Computed values

Cd₂MgS₂Se (Imm2), external pressure of 2 GPa | PBEsol (remark: without LO-TO splitting) | highest zone-center phonon frequency: 355 cm⁻¹
ZnTe (F-43m) | AM05 | calculated band gap: 1.3 eV [experiment: band gap 2.39 eV (2 K)]
AgNiCaSi₂ (F222) | mBEEF | density of states within about 0.4 eV of the Fermi level: 0.489 states/eV per atom
ZnHg₂CdS₄ (Cm), under uniaxial strain of -1% in the [100] direction | PET-OMat-S (machine-learned potential) (remark: without LO-TO splitting) | highest zone-center phonon frequency: 296 cm⁻¹
In₅P₄Sb (Imm2) | GFN1-xTB (tight binding) | volume: 28 Å³ per atom
Ag4Sn2S2TeSe3 (P1) | r2SCAN | calculated band gap: 0.2 eV
MgZrO3 (R-3) | AM05 | volume: 12 Å³ per atom
Ga₂In₃P₂Sb₃ (C2), ε_biax = -0.8% in the (010) plane | GW (G0W0 from HSE06) | calculated band gap: 1.0 eV
Fe3Si (Fm-3m), -3.6% uniaxial strain along [110] | PBEsol+DMFT | calculated band gap: 0.0 eV [experiment: unstrained Fe3Si (Fm-3m): band gap 0 eV (metallic, no gap)]
MoW₃Se₂Te₆ (P3m1), under uniaxial strain of +1.2% in the [11̄00] direction | r2SCAN+rVV10 | lowest optical phonon at the zone centre (negative if imaginary): 15.24 cm⁻¹
Ag₆TeSe₆ (R3̄m) | HISS | calculated band gap: 0.0 eV
AlGa₂MgLa (I4̄m2) | PET-OMat-S (machine-learned potential) | elastic constant C44: 46.40 GPa | Poisson's ratio (Hill average): 0.236 | longitudinal speed of sound in a polycrystal: 4.744 km/s | transverse speed of sound in a polycrystal: 2.787 km/s | elastic Debye temperature: 330.0 K
TlIrTe2 (P-3m1) | optB88-vdW | formation energy: -0.1 eV per atom
CdSiBr₆ (R3̄) | HSE06 | calculated smallest direct gap: 2.259 eV
Al₅N₂P₃ (Imm2) | PBEsol | calculated band gap: 0.0 eV
GaIn₂AsP₂ (I4̄m2) | HSE06 | lowest optical phonon at the zone centre (negative if imaginary): 59.24 cm⁻¹
ZnLi₃ (P4/mmm) | LDA | formation energy: -0.1 eV per atom
HgPb3Se3Te (R3m), at 4 GPa | PET-OMAD-S (machine-learned potential) | volume: 25 Å³ per atom
V₃TiC₄ (Pm3̄m) | r2SCAN-L | formation energy: -0.7 eV per atom
CsClF6 (R-3), -1.6% biaxial strain in the (0001) plane | r2SCAN | lattice constant a: 7.654 Å | lattice constant c: 7.928 Å | density: 3.497 g/cm³ | mean distance to the nearest neighbour: 1.955 Å | shortest distance from Cl to its first shell of neighbours: 1.795 Å | longest distance from Cl to its first shell of neighbours: 1.795 Å
WSnSSe₃ (P3m1) | rVV10 (remark: without LO-TO splitting) | highest zone-center phonon frequency: 327 cm⁻¹
NiCaSiGe₂ (I4mm) | LDA | calculated band gap: 0.0 eV
Cd₂ZnSSe₂ (P3m1) | PET-MAD-S 1.6 (machine-learned potential) | lowest optical phonon at the zone centre (negative if imaginary): -29.36 cm⁻¹
InZnTi₄O₂ (P6̄m2) | HSE06 | lowest optical phonon at the zone centre (negative if imaginary): 72.95 cm⁻¹
SnMg₂Cs₂Te₄ (C2/m) | PET-OMAD-S (machine-learned potential) | bulk modulus: 20 GPa
VInO₄ (Pnc2), keeping the InNbO₄ lattice | HSE06 | calculated smallest direct gap: 3.502 eV
GaYCO (R3̄m), under uniaxial strain of -4.5% in the [11̄00] direction, other dimensions fixed | HSE06 | calculated smallest direct gap: 2.340 eV
Mg₂CaTe₃ (Immm) | PBEsol | bulk modulus: 46 GPa
Ge2Si2C (R3m), +2.4% biaxial strain in the (0001) plane, other dimensions held | GFN1-xTB (tight binding) | calculated band gap: 0.0 eV
Ir₃Rb₂CsS₆ (Cm) | PBEsol | mean electronic relative permittivity: 9.201 | long-wavelength refractive index (mean over directions): 3.033
In₂Te₅ (I4/m), ε_biax = -4.5% in the (001) plane | HSE12s | volume: 33 Å³ per atom [experiment: unstrained In2Te5 (C2/c): volume 35.19 Å³/atom (diffraction)]
Al₂In₃Zr₃ (P6̄2m) | PBEsol | lowest optical phonon at the zone centre (negative if imaginary): 77.28 cm⁻¹